First-principles data

[DFT-HSE06] AuS3SnY (Cmcm, no. 63): computed lowest direct band-gap energy E_dir = 1.489 eV, mh* (harmonic average over directions) = 0.351 m_0
[DFT-r2SCAN] RaAgSH (P4/nmm): computed lowest direct band-gap energy E_dir = 1.816 eV
[GW (G₀W₀@PBE)] Cl5Sb (P21/c, no. 14): computed lowest direct band-gap energy E_dir = 3.817 eV
[HSE06+D3] AsAuS (Pca21, no. 29), +3% biaxial strain parallel to (001), zero out-of-plane strain: computed lowest direct band-gap energy E_dir = 1.384 eV, mean in-plane stress (negative in compression) = 3.016 GPa
[DD-r2SCANH] HfLa2MgO6 (R3, no. 146), at the lattice parameters of MgY2HfO6: computed lowest direct band-gap energy E_dir = 7.231 eV, optical transition energy (median) = 11.41 eV
[M05-2X] Al4Se4TeS (Pmm2), +3% biaxial strain in the (100) plane: computed lowest direct band-gap energy E_dir = 5.479 eV
[B3PW91] CsVBr6 (F-43m): computed lowest direct band-gap energy E_dir = 1.736 eV
[DFT-HSE06] SnS2O8 (C2/m): computed lowest direct band-gap energy E_dir = 4.875 eV, optical transition energy (median) = 13.30 eV
[HSE06+D3(BJ)] Ga4TeSe3 (Cm), +0.8% uniaxial strain along [010]: computed lowest direct band-gap energy E_dir = 1.481 eV
[DFT-HSE06] H2I4KRb (I422, no. 97), under uniaxial strain of +3% in the [100] direction: computed lowest direct band-gap energy E_dir = 4.647 eV, total energy per atom referenced to zero strain = 1.270 meV atom⁻¹, σ (uniaxial, tension positive) = 0.310 GPa
[DFT-PBEsol] zircon O4ScV, +3% biaxial strain parallel to (001), zero out-of-plane strain: computed lowest direct band-gap energy E_dir = 2.610 eV; vs expt.: unstrained O4ScV (I41/amd): optical gap = 3.49 eV (77 K, lowest band of the luminescence excitation spectrum)
[evGW0@r2SCAN] S4SiZr (I41/amd, no. 141), pressurized to 2 GPa: computed lowest direct band-gap energy E_dir = 3.001 eV
[evGW@r2SCAN] C6H10O3 (P32, no. 145), pressurized to 6 GPa: computed lowest direct band-gap energy E_dir = 8.581 eV
[B3LYP] Ba2O6SnTi (Fm-3m, no. 225), -2.25% biaxial strain parallel to (001), zero out-of-plane strain: computed lowest direct band-gap energy E_dir = 5.281 eV
[DFT-HSE06] AgFPbSe (P4/nmm, no. 129), biaxial ε∥ = -2%, (001) plane: computed lowest direct band-gap energy E_dir = 2.401 eV, total energy per atom referenced to zero strain = 5.107 meV atom⁻¹, mean in-plane stress (negative in compression) = -1.921 GPa
[DFT-PBEsol] AuH2NaS2 (Pm, no. 6): computed lowest direct band-gap energy E_dir = 1.068 eV